Simulation summary

When Mo3 Ta4 (I4/mmm) (uniaxial strain ∥ [100]: -2%) is calculated with r²SCAN-L, the electronic density of states near the Fermi level (within about 0.2 eV) is 0.837 states/eV per atom, the strain energy per atom is 4.857 meV/atom and the axial stress under uniaxial loading (tensile positive) is -5.026 GPa.
When Al5 As1 Ga2 P6 (R3m) is calculated with DFT-HSE06, the theoretical bandgap is 2.05 eV.
When Al5 Ru1 Sc1 (P4/mmm) is calculated with DFT-HSE06 (remark: without LO-TO splitting), the highest Γ-point phonon frequency is 373 cm⁻¹.
We ran MS2 on Al1 V3 W2 (P4/mmm) and found that its theoretical bandgap is 0.00 eV.
When Ge4 Lu1 Ti1 Zr4 (P4/m) is calculated with AM05, the formation energy from the elements is -0.83 eV/atom.
When Cs1 F5 Mn1 Rb1 (Pmmm) is calculated with vdW-DF2 (remark: doubtful), the hole effective mass (harmonic mean over directions) is 1.701 mₑ.
We ran OFR2 on Au3AgIn3Bi2 (C2221) and found that its electronic density of states near the Fermi level (within about 0.4 eV) is 0.370 states/eV per atom.
We ran TM on Ca1 Pb2 (R-3m) and found that its cell volume per atom is 33.1 Å³ per atom.
We ran DFT-r2SCAN on Ba2 O1 S1 (Cc) and found that its cell volume per atom is 28.7 Å³ per atom.
We ran DFT-PBEsol on Hg1 Mg1 P4 Pb2 (I-4) and found that its softest optical mode frequency at q = 0 (negative if unstable) is 41.99 cm⁻¹.
We ran DFT-HSE06 on Ge1 S2 Sr1 (P4/mmm) and found that its theoretical bandgap is 1.17 eV.
We ran r²SCAN+D3(BJ) on Ga2 Mg2 S5 (P-3m1) (under biaxial strain of -2% in the (0001) plane) and found that its strain energy per atom is 8.535 meV/atom and its average in-plane stress (σxx + σyy)/2 (tensile > 0) is -3.421 GPa.
We ran DFT-HSE06 on PdBr2 (Pa-3) and found that its electronic density of states near the Fermi level (within about 0.4 eV) is 0.503 states/eV per atom.
When Ge1 Mg2 S4 (P-3m1) is calculated with DFT-PBEsol, the cell volume per atom is 20.2 Å³ per atom.
When Zn5SeTe4 (Cm) (+3% uniaxial strain along [001]) is calculated with TASK, the theoretical direct band gap is 2.277 eV.
When Cd3 Tm1 (Pm-3m) is calculated with DFT-r2SCAN, the formation energy from the elements is -0.23 eV/atom.
We ran r²SCAN+rVV10 on Fe1 Pt3 (R-3m) and found that its electronic density of states near the Fermi level (within about 0.2 eV) is 0.840 states/eV per atom, its Fermi-surface average of vF is 4.877 10⁵ m/s, its spin polarization P close to the Fermi level is -17.93 % and its largest local spin magnetic moment μ_spin is 3.276 Bohr magnetons. As measured, Fe1 Pt3 (phase not stated) has an ordered moment of 3.3 μB (for Fe).
When C14H4F6N4 (P-1) is calculated with rVV10, the formation energy from the elements is -0.48 eV/atom.
When In1 Sn2 (I4/mmm) is calculated with DFT (LDA), the formation energy from the elements is 0.02 eV/atom.
When C14H6Br2O2 (P-1) (at 8 GPa) is calculated with PET-OMat-S+D3(BJ) (machine-learned potential), the cell volume per atom is 9.0 Å³ per atom. In experiments on C14H6Br2O2 (P-1) at ambient pressure, the volume is 11.91 Å³/atom (100 K, diffraction).
We ran DFT-HSE06 on Fe1 Pt4 Zn1 (P4/mmm) (biaxially strained by -4.5% in the (001) plane, cell otherwise fixed) and found that its theoretical bandgap is 0.00 eV.
When C22H8NiO6S12 (P21/c) is calculated with rSCAN (remark: doubtful: the result may have an error that comes from the set-up or the analysis), the CBM effective mass is 2.13 mₑ.
When In1 Ni1 Pd4 (Cmmm) is calculated with HISS (remark: doubtful: it relaxed to a cell whose proportions differ from the given one's by over 8%), the electronic density of states near the Fermi level (within about 0.2 eV) is 0.244 states/eV per atom, the spin polarization P close to the Fermi level is 0.48 % and the largest local spin magnetic moment μ_spin is 0.988 Bohr magnetons.
We ran AK13 on Cs1 H7 Y2 (Cmmm) and found that its hole effective mass (harmonic mean over directions) is 2.230 mₑ.
When Cl6 Cr1 In1 Sn1 (P3) (shear strain of +4.5% between the [1-100] and [11-20] directions) is calculated with vdW-DF-cx, the magnetic moment per atom is 0.33 μ_B/atom.
When Ge1 In1 P1 (P3m1) (under biaxial strain of +1.5% in the (0001) plane) is calculated with DFT-HSE06, the cell volume per atom is 25.4 Å³ per atom.
When Bi2 Ge2 Se7 (C2/m) is calculated with MACE-MPA-0 (machine-learned potential) (remark: without LO-TO splitting), the highest Γ-point phonon frequency is 226 cm⁻¹.
When As2 Na5 Rb1 (Immm) (under biaxial strain of +1% in the (010) plane) is calculated with DFT-HSE06, the theoretical bandgap is 0.36 eV.
We ran SevenNet-0+D3(BJ) (machine-learned potential) on Ca2Al2SiGeO8F2 (C2) and found that its cell volume per atom is 11.2 Å³ per atom.
We ran DFT-HSE06 on Ag1 Ga1 S2 Se2 Zn2 (Cm) and found that its ⟨d⟩ from the Zn site to its 4 NNs is 2.441 Å.
When ZrSnSe2S2 (P-4) (at 6 GPa) is calculated with HSE06@PBE, the theoretical bandgap is 1.68 eV.
When C10H10Cl2CdN6O2 (P-1) is calculated with PET-OMat-S+D3(BJ) (machine-learned potential) (remark: without LO-TO splitting), the highest Γ-point phonon frequency is 3445 cm⁻¹.